Within r²SCAN+rVV10, TlScS2 (space group #194) is found to have a density of 5.71 g/cc, an E_hull (compound itself excluded from the hull) of -30 meV atom⁻¹ and an atomization energy per atom of 4.79 eV atom⁻¹.
Within r²SCAN+rVV10, HgBr2 (space group Cmc21) is found to have a shear modulus μ of 6 GPa and a tensile modulus of 15 GPa.
Within PBE, LiCl (space group Pm-3n) is found to have a density of 1.35 g/cc and an atomization energy per atom of 3.36 eV atom⁻¹. Experiment gives LiCl (Fm-3m) a density of 2.07 g/cm³ (theoretical density) and a cohesive energy of 165.2 kcal/mol.
Within r²SCAN+U, NiPdF4 (space group #109) is found to have a formation energy of -1.84 eV atom⁻¹.
CoRh (space group #123) was studied in r²SCAN, where its density equals 10.55 g/cc, its atomization energy per atom equals 5.06 eV atom⁻¹ and its D(EF) equals 0.80 per eV per atom.
NaMgAs (space group #129) was studied in r²SCAN+rVV10, where its cell volume per atom equals 22.6 Å³/atom. Experiment gives NaMgAs (P4/nmm) a volume of 23.26 Å³/atom (diffraction).
Within r²SCAN+rVV10, Li2RuF6 (space group P42/mnm) is found to have a net spin moment of 0.00 μ_B/atom.
Within r²SCAN, LiLuOF2 (space group #62) is found to have a cell volume per atom of 11.8 Å³/atom.
CoB2O4 (space group #14) was studied in r²SCAN+U, where its formation energy equals -2.23 eV atom⁻¹.
NaLiBa2F6 (space group #225) was studied in r²SCAN0, where its cell volume per atom equals 13.4 Å³/atom.
Ca2ZnH6 (space group Fm-3m) (gap: HSE06, wavelength: 589, thickness: 500) was studied in r²SCAN with independent particles and HSE06's gap, at long wavelengths, where its index of refraction n(λ → ∞) at the independent-particle level equals 2.31 and its Δn(ω→0) in the IPA equals 0.000.
CaBe2Ge2-type SrPd2Sb2 was studied in r²SCAN, where its net spin moment equals 0.00 μ_B/atom.
Within HSE06, K2BaAs2 (space group #139) is found to have a formation energy of -0.60 eV atom⁻¹.
Within r²SCAN, V3S4 (space group C2/m) (no spin) is found to have a theoretical Eg of 0.00 eV.
Within r²SCAN, TlSrPbTaO6 (space group #146) is found to have a cell volume per atom of 14.1 Å³/atom.
Within r²SCAN, WRu8Pt (space group Amm2) is found to have a bulk modulus of 333 GPa.
Within r²SCAN+D4, (C7H13N)(CBr4) (space group R3m) is found to have a formation energy of -0.05 eV atom⁻¹.
cubic RbClO4 (space group F-43m) was studied in r²SCAN, where its density equals 2.78 g/cc, its E_hull (compound itself excluded from the hull) equals 71 meV atom⁻¹ and its atomization energy per atom equals 2.89 eV atom⁻¹. Experimentally, RbClO4 (Pnma) has a density of 3.04 g/cm³ (298 K).
MgMn2O4 (space group #141) (gap: HSE06, wavelength: 589, thickness: 500) was studied in r²SCAN+U with independent particles and HSE06's gap, at long wavelengths, where its index of refraction n(λ → ∞) at the independent-particle level equals 2.01 and its Δn(ω→0) in the IPA equals 0.287.
LaCoO2 (space group #166) was studied in PBE, where its density equals 5.21 g/cc, its E_hull (compound itself excluded from the hull) equals 210 meV atom⁻¹ and its atomization energy per atom equals 6.02 eV atom⁻¹.
Pb2SnC12ClF5 (space group #1) (spin-unpolarized) was studied in r²SCAN+rVV10, where its cell volume per atom equals 13.4 Å³/atom.
RhPd2Be3 (space group #123) was studied in r²SCAN, where its cell volume per atom equals 10.9 Å³/atom.
double perovskite LiBa2ReO6 was studied in r²SCAN, where its energy released on CO2 uptake equals 1.40 eV per molecule and its CO2 mass uptake (step 1) equals 15.6 %.
LiF·2H2O (space group #33) was studied in r²SCAN, where its theoretical Eg equals 6.81 eV.